DFT results

With r2SCAN meta-GGA, we obtain for H-type La2Si2O7 [P-1] a volume of 13.2 Å³/atom. When La2Si2O7 (P-1) is measured, the volume is 13.17 Å³/atom (diffraction). With r2SCAN+rVV10, we obtain for CaCu<sub>2</sub>O<sub>2</sub> [#141] a volume of 12.8 Å³/atom. With r2SCAN meta-GGA, we obtain for In<sub>2</sub>Ir<sub>2</sub>Mg<sub>3</sub> [#166] a volume of 18.7 Å³/atom. With r2SCAN meta-GGA, we obtain for MnMo<sub>5</sub> [#123] a volume of 15.2 Å³/atom.